First-principles data

When quaternary Heusler CoFeMnGe is calculated with r²SCAN, the net magnetic moment μ is 1.01 μB/atom. In experiments on it, the saturation moment per atom is 0.95 μB (quaternary Heusler, Y type, quoted from earlier experiment).
When skutterudite Fe4LaAs12 is calculated with GGA-PBE, the net magnetic moment μ is 0.03 μB/atom. In experiments on it, the saturation moment per atom is 0.0071 μB (filled skutterudite, polycrystal).
We ran DFT-LDA on the Co-Al compound CoAl (No. 166) (under biaxial strain of -1% in the (0001) plane) and found that its net magnetic moment μ is 0.61 μB/atom.
When lithium rhodium cobalt oxide (Li4Rh3CoO8) (No. 2) is calculated with PBE+U, the net magnetic moment μ is 0.25 μB/atom.
When a sheet of CuBrCl is calculated with PBE+U, the net magnetic moment μ is 0.33 μB/atom.
When B2 AuTi (No. 221) is calculated with GGA-PBE, the net magnetic moment μ is 0.51 μB/atom.
When the Fe-Rh-Co compound Fe2RhCo (No. 65) is calculated with r2SCAN+rVV10, the net magnetic moment μ is 2.24 μB/atom.
When Mn2Pt3Ni3 (P4mm) is calculated with r²SCAN, the net magnetic moment μ is 1.34 μB/atom.
We ran GGA-PBE on VNCl (No. 65) (under an applied pressure of 4 GPa) and found that its net magnetic moment μ is 0.17 μB/atom.
When Co (Fm-3m) is calculated with PW91, the net magnetic moment μ is 1.64 μB/atom. In the lab, Co (Fm-3m) shows a saturation moment per atom of 1.7 μB (close-packed cubic).
When the Fe-Co-Pd compound Fe2CoPd (No. 123) is calculated with GGA-PBE, the net magnetic moment μ is 1.93 μB/atom.
When 1T-CrTe2 (No. 164) is calculated with r²SCAN, the net magnetic moment μ is 0.86 μB/atom. Experiment gives it a saturation moment per atom of 0.7 μB (magnetisation).
When tungsten vanadium sulfide (WVS4) (No. 187) is calculated with GGA-PBEsol, the net magnetic moment μ is 0.11 μB/atom.
When Co2Sr3O5Cl2 (No. 139) (uniaxial strain ε = -0.75% along [110]) is calculated with r²SCAN (remark: doubtful), the net magnetic moment μ is 0.56 μB/atom.
We ran PBE+U on magnesium vanadium niobium oxide (MgV2Nb2O9) (No. 36) and found that its net magnetic moment μ is 0.00 μB/atom.
When VCoGe (P63/mmc) (on the lattice of MnCoGe) is calculated with GGA-PBEsol, the net magnetic moment μ is 0.00 μB/atom.
We ran PW91 on a free-standing 2D crystal of VSeTe and found that its net magnetic moment μ is 0.33 μB/atom.
When the Na-Gd-Ga compound NaGdGa6 (No. 123) (under biaxial strain of -3% in the (110) plane) is calculated with GGA-PBE, the net magnetic moment μ is 0.88 μB/atom.
We ran GGA-PBEsol on MnAlSn (P4/nmm) and found that its net magnetic moment μ is 0.62 μB/atom.
We ran r²SCAN on LiV3Fe2O8 (R3m) and found that its net magnetic moment μ is 0.43 μB/atom.
We ran GGA-PBE on Mn2LiN2F2 (No. 8) (remark: not the ground state) and found that its net magnetic moment μ is 1.00 μB/atom.
We ran r²SCAN on barium mercury iron arsenide (BaHgFeAs2) (No. 22) and found that its net magnetic moment μ is 0.00 μB/atom.
We ran DFT-LDA on MoTiS2Te2 (No. 187) (under biaxial strain of -0.75% in the (0001) plane) and found that its net magnetic moment μ is 0.00 μB/atom.
We ran DFT-LDA on lanthanum manganese aluminum oxide (La2MnAlO6) (No. 123) (under an applied pressure of 5 GPa) (remark: doubtful) and found that its net magnetic moment μ is 0.36 μB/atom.